How well do first-principles methods describe CeMg2Si2 (P4/mmm)?

Volume
- calculated, SevenNet-0 (machine-learned potential): 20.78 Å³/atom
- calculated, PBE: 20.79 Å³/atom
- calculated, SOGGA: 19.89 Å³/atom
- calculated, PBEsol: 20.11 Å³/atom
- calculated, r2SCAN: 20.93 Å³/atom
- lab: 20.83 Å³/atom (diffraction)

Lattice constant c
- calculated, PBEsol: 5.786 Å
- lab: 5.765 Å (diffraction)

Lattice constant a
- calculated, PBEsol: 4.165 Å
- lab: 4.25 Å (diffraction)